Calculated properties

[r2SCAN meta-GGA] ordered Sn0.1Ge0.9 [I-4, No. 82]: theoretical band gap Eg = 0.14 eV; vs experiment: Sn0.1Ge0.9 (alloy, Fd-3m): smallest direct gap = 0.53 eV (film, 59 nm, 82 K, photovoltage spectroscopy)
[DFT (PBEsol)] KGeTe2 [P-421c]: G = 6 GPa, tensile modulus = 14 GPa
[rev-vdW-DF2] La3In2Se5 [Cmmm], (010) surface: work function Φ = 4.33 eV
[r2SCAN meta-GGA] La(OH)2F [P2_1/m, No. 11]: formation enthalpy = -2.63 eV/atom
[r2SCAN meta-GGA] Fe2Pd2PtAl [P2/m, No. 10]: atomic volume = 13.9 Å3/atom
[r2SCANh] Bi3In5O12 [I41cd], no spin: theoretical minimum direct energy gap = 3.86 eV, calculated density = 7.84 g/cm^3
[r2SCAN+rVV10] Al7RuSi16O42(O2)3 [P1, No. 1]: formation enthalpy = -2.84 eV/atom
[r2SCAN+rVV10] Mg2In2SeS4 [P-3m1, No. 164]: G = 20 GPa, tensile modulus = 53 GPa